At the WC level, tetragonal ordered Sn₀.₈Ge₀.₂Te [No. 79] shows a calculated band gap of 0.5 eV.
At the HSE level, orthorhombic Zr₂Co₂Al [No. 71] shows a calculated band gap of 0.0 eV.
According to r²SCAN, the (100) surface of V7Co [I4/mmm] (8.2 Å film) has a calculated band gap of 0.0 eV.
According to vdW-DF, the (11-20) surface of NiF3 [R-3] (7.2 Å film) has a calculated band gap of 0.0 eV.
According to HISS, orthorhombic Fe₂CoNi [No. 47] has a calculated band gap of 0.0 eV.
At the WC level, hexagonal MgCdCu₃Ga [No. 186] shows a calculated band gap of 0.0 eV.
According to HSE12, the (112̄0) rhombohedral Be₆NiZn surface [No. 166] (film 5.5 angstroms in thickness) has a calculated band gap of 0.0 eV.
According to GGA-PBEsol, the (110) surface of LaOH [F-43m] (7.9 Å film) has a calculated band gap of 3.2 eV.
According to HSE03, trigonal AgAuPdSn [No. 156] has a calculated band gap of 0.0 eV.
At the GGA-PBEsol level, the (110) surface of ErAu4 [I4/m] (4.7 Å film) shows a calculated band gap of 0.0 eV.
At the r²SCAN level, Ta5NbSi4 [P4/m] shows a calculated band gap of 0.0 eV.
According to mBEEF, tetragonal Fe₅Ir₄ [No. 139] (remark: not the ground state) has a calculated band gap of 0.0 eV.
At the r²SCAN level, the (112̄0) trigonal NaPdO₆I surface [No. 149] (film 7.7 angstroms in thickness) shows a calculated band gap of 0.2 eV.
According to GGA-PBEsol, the (100) orthorhombic V₂TiMoO₈ surface [No. 35] (film 9.7 angstroms in thickness) has a calculated band gap of 0.0 eV.
According to HSEsol, the (100) tetragonal AgCuIn₂Se₄ surface [No. 121] (film 14.8 angstroms in thickness) has a calculated band gap of 0.8 eV. When AgCuIn2Se4 (alloy, I-42d) is measured, the band gap is 1.09 eV (film, 300 K, optical transmission).
According to r2SCAN+SOC, the (100) tetragonal SrPt₂CuGa surface [No. 119] (film 6.3 angstroms in thickness) has a calculated band gap of 0.0 eV.
At the HISS level, the (100) orthorhombic silver indium selenide surface (film 11.0 angstroms in thickness) shows a calculated band gap of 1.9 eV. Measurements on bulk AgInSe2 (I-42d) find a band gap of 1.2 eV.
According to HISS, the (100) tetragonal Fe₃S surface [No. 82] (film 8.9 angstroms in thickness) has a calculated band gap of 0.0 eV.
At the HSE level, the (001) orthorhombic TlCdBr₃ surface [No. 62] (film 15.2 angstroms in thickness) shows a calculated band gap of 3.7 eV.
At the HSE level, the (100) tetragonal B₃N₂P surface [No. 119] (film 6.9 angstroms in thickness) shows a calculated band gap of 0.9 eV.
At the r2SCAN+SOC level, the (100) monoclinic La₂PdZn surface [No. 11] (film 11.1 angstroms in thickness) shows a calculated band gap of 0.0 eV.
At the HSE level, the (10-11) surface of ilmenite-type ZnSnO3 [R-3] (4.4 Å film) shows a calculated band gap of 3.3 eV. When bulk ZnSnO3 (R-3) is measured, the optical gap is 3.7 eV (at an unstated temperature, by optical absorption).
At the BEEF-vdW level, the (110) tetragonal Mg₅Ga₄Al₄ surface [No. 87] (film 7.7 angstroms in thickness) shows a calculated band gap of 0.0 eV.
At the vdW-DF-cx level, the (110) monoclinic Sc₄ZrRh surface [No. 12] (film 12.6 angstroms in thickness) shows a calculated band gap of 0.0 eV.
At the MS-PBEl level, a nanosheet of monoclinic In₃Ga₃S₂Te₄ [No. 8] (1L nanosheet) shows a calculated band gap of 1.4 eV.
According to HSE, the (100) tetragonal SrRh₂SiAs surface [No. 107] (film 4.1 angstroms in thickness) has a calculated band gap of 0.0 eV.
At the HSE level, the (110) cubic Mn₂RuSn surface [No. 216] (film 4.3 angstroms in thickness) shows a calculated band gap of 0.0 eV.
At the WC level, Pd6Al [R-3] shows a calculated band gap of 0.0 eV.
At the vdW-DF-C09 level, the (100) tetragonal YRh₃P surface [No. 107] (film 3.9 angstroms in thickness) shows a calculated band gap of 0.0 eV.
At the r²SCAN level, the (101̄0) hexagonal YHg₃ surface [No. 194] (film 11.3 angstroms in thickness) shows a calculated band gap of 0.0 eV. As measured, bulk YHg3 (P63/mmc) has a band gap of 0 eV (a metal, no gap).
According to HISS, the (100) surface of PbHg4Se5 [Imm2] (8.8 Å film) has a calculated band gap of 1.8 eV.
According to mBEEF, tetragonal GaBSi₄P₂ [No. 82] has a calculated band gap of 0.7 eV.